| Crystal | Space group | Case | Functional | V/N [A^3/atom] | measured |
|---|---|---|---|---|---|
| ordered Rb0.5Li0.5Br | Immm | +1.5% [100] uniaxial strain | r2SCAN+SOC | 31.8 | unstrained Rb0.5Li0.5Br (Cmcm): volume 31.56 Å³/atom (diffraction) |
| TlSiTe3 | P-31m | - | r2SCAN+rVV10 | 31.5 | - |